Calculated properties

r2SCAN run on CsCl-type RuZr, under 2 GPa pressure finished: mean density of states in a window of roughly ±0.2 eV centred on E_F = 0.257 states/eV per atom, average band velocity magnitude at E_F = 7.554 10⁵ m/s
revPBE+SOC run on diamond cubic Sn finished: mean density of states in a window of roughly ±0.2 eV centred on E_F = 0.062 states/eV per atom
PBEsol run on alpha-NiS in P63/mmc finished: mean density of states in a window of roughly ±0.2 eV centred on E_F = 0.632 states/eV per atom, average band velocity magnitude at E_F = 3.431 10⁵ m/s, G_H = 22.39 GPa, Young's modulus (Voigt–Reuss–Hill average) = 64.19 GPa, C11 = 208.0 GPa, C12 = 157.0 GPa
PBE run on tetragonal intermetallic RhCuAl2 in #123 finished: mean density of states in a window of roughly ±0.2 eV centred on E_F = 0.309 states/eV per atom, average band velocity magnitude at E_F = 7.157 10⁵ m/s
r2SCAN run on cubic intermetallic ScAl3 in #221, with the lattice vectors of LiAl3 finished: mean density of states in a window of roughly ±0.2 eV centred on E_F = 0.268 states/eV per atom, average band velocity magnitude at E_F = 8.725 10⁵ m/s, direction-averaged Drude plasma frequency = 6.076 eV, orientation-averaged ρλ product = 12.76 10⁻¹⁶ Ω m²
r2SCAN run on rock-salt TaC finished: mean density of states in a window of roughly ±0.2 eV centred on E_F = 0.304 states/eV per atom, average band velocity magnitude at E_F = 9.998 10⁵ m/s, direction-averaged Drude plasma frequency = 8.443 eV, orientation-averaged ρλ product = 7.000 10⁻¹⁶ Ω m²; vs experiment: plasma energy 7.9 eV (fit to optical phase data)
PBE run on WC-type TaN, uniaxial strain ε = +1.5% along [0001] finished: mean density of states in a window of roughly ±0.2 eV centred on E_F = 0.034 states/eV per atom, strain energy per atom = 5.558 meV/atom, stress along the uniaxial loading direction (positive for tension) = 10.92 GPa
r2SCAN run on tetragonal intermetallic TaRhCo2 in #123 finished: mean density of states in a window of roughly ±0.2 eV centred on E_F = 0.646 states/eV per atom, average band velocity magnitude at E_F = 3.560 10⁵ m/s, direction-averaged Drude plasma frequency = 4.634 eV, free-carrier plasma energy in the ab plane = 4.581 eV, c-axis unscreened plasma energy = 4.738 eV, orientation-averaged ρλ product = 10.82 10⁻¹⁶ Ω m²
PBEsol run on trigonal ordered Nb0.5Ta0.5N in #164 finished: mean density of states in a window of roughly ±0.2 eV centred on E_F = 0.283 states/eV per atom, average band velocity magnitude at E_F = 4.431 10⁵ m/s, G_H = 207.1 GPa, Young's modulus (Voigt–Reuss–Hill average) = 516.5 GPa, C11 = 524.7 GPa, C12 = 272.9 GPa
PBEsol run on tetragonal TaSi2C3 in #119, with the lattice vectors of TiSi2C3 finished: mean density of states in a window of roughly ±0.2 eV centred on E_F = 0.357 states/eV per atom
LDA (VWN) run on β1-Cu3Al in Fm-3m, +2.4% biaxial strain in the (001) plane finished: mean density of states in a window of roughly ±0.2 eV centred on E_F = 0.264 states/eV per atom, average band velocity magnitude at E_F = 11.86 10⁵ m/s
LDA run on NiB in Cmcm, at 3 GPa finished: mean density of states in a window of roughly ±0.2 eV centred on E_F = 0.270 states/eV per atom, average band velocity magnitude at E_F = 4.944 10⁵ m/s
rSCAN run on cubic lanthanum iodide (LaI2) in #225 finished: mean density of states in a window of roughly ±0.2 eV centred on E_F = 1.952 states/eV per atom, average band velocity magnitude at E_F = 1.318 10⁵ m/s
PBEsol run on rock-salt CdO, uniaxial strain ∥ [111]: +2.4%, transverse dimensions constant finished: mean density of states in a window of roughly ±0.2 eV centred on E_F = 0.047 states/eV per atom, strain energy per atom = 4.745 meV/atom, stress along the uniaxial loading direction (positive for tension) = 4.839 GPa
r2SCAN+rVV10 run on Ge2SiC in P-4m2, +3% biaxial strain in the (001) plane finished: mean density of states in a window of roughly ±0.2 eV centred on E_F = 0.041 states/eV per atom, strain energy per atom = 19.29 meV/atom, average of the two in-plane principal stresses (tension taken as positive) = 6.017 GPa
PBE run on WC-type MoP, biaxially strained by +3% in the (10-10) plane finished: mean density of states in a window of roughly ±0.2 eV centred on E_F = 0.420 states/eV per atom, average band velocity magnitude at E_F = 5.854 10⁵ m/s, direction-averaged Drude plasma frequency = 5.237 eV, orientation-averaged ρλ product = 11.49 10⁻¹⁶ Ω m², strain energy per atom = 34.32 meV/atom, average of the two in-plane principal stresses (tension taken as positive) = 12.30 GPa
r2SCAN run on cubic intermetallic TaWTi2 in #216, with the lattice vectors of TaWMo2 finished: mean density of states in a window of roughly ±0.2 eV centred on E_F = 1.028 states/eV per atom, average band velocity magnitude at E_F = 4.547 10⁵ m/s, spin polarization P close to the Fermi level = 18.31 %, maximum local spin moment = 0.942 μB
PBE run on cubic intermetallic MgSc in #221, with the lattice vectors of MgLa finished: mean density of states in a window of roughly ±0.2 eV centred on E_F = 1.469 states/eV per atom, average band velocity magnitude at E_F = 3.072 10⁵ m/s
rSCAN run on hcp Ru in #194 finished: mean density of states in a window of roughly ±0.2 eV centred on E_F = 0.765 states/eV per atom, average band velocity magnitude at E_F = 6.827 10⁵ m/s
r2SCAN+SOC run on tetragonal hafnium zirconium titanium nitride (Hf2ZrTiN4) in #139 finished: mean density of states in a window of roughly ±0.2 eV centred on E_F = 0.347 states/eV per atom
PBEsol run on tetragonal lanthanum nickel phosphide (LaNi2P2) in #139 finished: mean density of states in a window of roughly ±0.2 eV centred on E_F = 0.363 states/eV per atom, G_H = 85.52 GPa, Young's modulus (Voigt–Reuss–Hill average) = 212.9 GPa, C11 = 268.1 GPa, C12 = 79.14 GPa, C13 = 96.68 GPa
r2SCAN run on rock-salt NbC in #225, biaxially strained by -1.6% in the (001) plane finished: mean density of states in a window of roughly ±0.2 eV centred on E_F = 0.342 states/eV per atom, average band velocity magnitude at E_F = 8.594 10⁵ m/s, direction-averaged Drude plasma frequency = 7.796 eV, free-carrier plasma energy in the ab plane = 7.848 eV, c-axis unscreened plasma energy = 7.692 eV, orientation-averaged ρλ product = 7.061 10⁻¹⁶ Ω m²
LDA run on hexagonal niobium zirconium nitride (Nb3ZrN4) in #187 finished: mean density of states in a window of roughly ±0.2 eV centred on E_F = 0.214 states/eV per atom
WC run on Au in Fm-3m finished: mean density of states in a window of roughly ±0.2 eV centred on E_F = 0.274 states/eV per atom, average band velocity magnitude at E_F = 13.87 10⁵ m/s